Calculated properties

When FePd4Mn4 (C2/m, #12) is calculated with DFT-PBEsol (remark: not the ground state; without LO-TO splitting), the highest phonon wavenumber at q = 0 (without LO–TO splitting) is 249 cm^-1. When IrCu (Pm-3m) is calculated with PET-OMat-S (machine-learned potential) (remark: without LO-TO splitting), the highest phonon wavenumber at q = 0 (without LO–TO splitting) is 231 cm^-1. When Zr2NbMn2 (Immm, #71) is calculated with PET-OMat-S (machine-learned potential) (remark: without LO-TO splitting), the highest phonon wavenumber at q = 0 (without LO–TO splitting) is 258 cm^-1. We ran MACE-MPA-0 (machine-learned potential) on Ti2MnPt2CuMg2 (P-4m2, #115) (remark: without LO-TO splitting) and found that its highest phonon wavenumber at q = 0 (without LO–TO splitting) is 316 cm^-1. When BeHg5Te6 (P3m1) is calculated with PET-OMat-S (machine-learned potential) (remark: without LO-TO splitting), the highest phonon wavenumber at q = 0 (without LO–TO splitting) is 441 cm^-1. When MoCu8 (I4/mmm) is calculated with PET-OMat-S (machine-learned potential) (remark: without LO-TO splitting), the highest phonon wavenumber at q = 0 (without LO–TO splitting) is 257 cm^-1. When SbCl5 (P21/c, #14) (at 4 gigapascals) is calculated with DFT (LDA) (remark: without LO-TO splitting), the highest phonon wavenumber at q = 0 (without LO–TO splitting) is 380 cm^-1. When C10H24Cu2N4O8 (P-1, #2) (at 2 gigapascals) is calculated with rVV10 (remark: not the ground state; doubtful; without LO-TO splitting), the highest phonon wavenumber at q = 0 (without LO–TO splitting) is 3105 cm^-1. We ran HSEsol on TaZn3 (I4/mmm, #139) (remark: without LO-TO splitting) and found that its highest phonon wavenumber at q = 0 (without LO–TO splitting) is 221 cm^-1. When ScMn2In4 (I4/mmm, #139) is calculated with hybrid DFT (HSE06) (remark: without LO-TO splitting), the highest phonon wavenumber at q = 0 (without LO–TO splitting) is 208 cm^-1. We ran MACE-MPA-0 (machine-learned potential) on ScAuTe2 (R-3m, #166) (remark: without LO-TO splitting) and found that its highest phonon wavenumber at q = 0 (without LO–TO splitting) is 193 cm^-1. When COS (R3m, #160) (at 0.5 gigapascals) is calculated with HSE06+D3 (remark: without LO-TO splitting), the highest phonon wavenumber at q = 0 (without LO–TO splitting) is 2100 cm^-1. Measurements on COS (R3m) find a highest zone-centre phonon of 2004 cm⁻¹ (film, 65 K, infrared transmission at normal incidence). When C3H9In (P42/n) (at 1.5 GPa) is calculated with HSE06+D3(BJ) (remark: without LO-TO splitting), the highest phonon wavenumber at q = 0 (without LO–TO splitting) is 3211 cm^-1. When MnMo5 (Cmmm, #65) is calculated with PET-OMat-S (machine-learned potential) (remark: not the ground state; without LO-TO splitting), the highest phonon wavenumber at q = 0 (without LO–TO splitting) is 252 cm^-1. When Ta3AgAu2Zn6 (Cmmm, #65) is calculated with DFT-PBEsol (remark: without LO-TO splitting), the highest phonon wavenumber at q = 0 (without LO–TO splitting) is 199 cm^-1. When PdTa2O6 (P42/mnm, #136) is calculated with PET-OMat-S (machine-learned potential) (remark: without LO-TO splitting), the highest phonon wavenumber at q = 0 (without LO–TO splitting) is 845 cm^-1. When Ti5C4 (I4/m) is calculated with GFN1-xTB (tight binding) (remark: without LO-TO splitting), the highest phonon wavenumber at q = 0 (without LO–TO splitting) is 555 cm^-1. We ran MACE-MPA-0 (machine-learned potential) on Co2PtNi8 (C2/m, #12) (remark: without LO-TO splitting) and found that its highest phonon wavenumber at q = 0 (without LO–TO splitting) is 248 cm^-1. We ran vdW-DF-C09 on Ba2Sr2SiGe (P-4m2) (remark: without LO-TO splitting) and found that its highest phonon wavenumber at q = 0 (without LO–TO splitting) is 200 cm^-1. When TiO2 (Fd-3m, #227) is calculated with DFT-PBEsol (remark: without LO-TO splitting), the highest phonon wavenumber at q = 0 (without LO–TO splitting) is 990 cm^-1. In experiments on TiO2 (rutile, P42/mnm), the highest zone-centre phonon is 826 cm⁻¹ (Raman-active B2g mode). We ran DFT (LDA) on CrFe2Pt (I-4m2) (remark: doubtful; without LO-TO splitting) and found that its highest phonon wavenumber at q = 0 (without LO–TO splitting) is 273 cm^-1. When InSbF6 (R-3, #148) is calculated with DFT-PBEsol (remark: without LO-TO splitting), the highest phonon wavenumber at q = 0 (without LO–TO splitting) is 593 cm^-1. When CrMn2Ir (Fm-3m) is calculated with DFT-PBEsol (remark: doubtful; without LO-TO splitting), the highest phonon wavenumber at q = 0 (without LO–TO splitting) is 227 cm^-1. We ran DFT-PBEsol on Nb8Au (I4/mmm, #139) (remark: without LO-TO splitting) and found that its highest phonon wavenumber at q = 0 (without LO–TO splitting) is 234 cm^-1. We ran CHGNet 0.3.0 (machine-learned potential) on TiWO4 (C2/m, #12) (remark: without LO-TO splitting) and found that its highest phonon wavenumber at q = 0 (without LO–TO splitting) is 617 cm^-1. When C5H6O2 (P21/c, #14) (at 1.5 gigapascals) is calculated with r2SCAN+D3(BJ) (remark: without LO-TO splitting), the highest phonon wavenumber at q = 0 (without LO–TO splitting) is 3228 cm^-1. When Co2AlSn2 (P-3m1, #164) is calculated with hybrid DFT (HSE06) (remark: without LO-TO splitting), the highest phonon wavenumber at q = 0 (without LO–TO splitting) is 302 cm^-1. We ran DFT (LDA) on Sn2CdS3 (I4/mmm, #139) (remark: without LO-TO splitting) and found that its highest phonon wavenumber at q = 0 (without LO–TO splitting) is 248 cm^-1. When Ti2HfIr2CoAl2 (P-4m2, #115) is calculated with DFT (r2SCAN) (remark: without LO-TO splitting), the highest phonon wavenumber at q = 0 (without LO–TO splitting) is 366 cm^-1. When YHfSb (P4/nmm, #129) is calculated with WC (remark: without LO-TO splitting), the highest phonon wavenumber at q = 0 (without LO–TO splitting) is 184 cm^-1. When TiV2CrC4 (R3m, #160) is calculated with SevenNet-l3i5 (machine-learned potential) (remark: without LO-TO splitting), the highest phonon wavenumber at q = 0 (without LO–TO splitting) is 746 cm^-1. When V4InC2As (P-6m2, #187) is calculated with hybrid DFT (HSE06) (remark: without LO-TO splitting), the highest phonon wavenumber at q = 0 (without LO–TO splitting) is 660 cm^-1.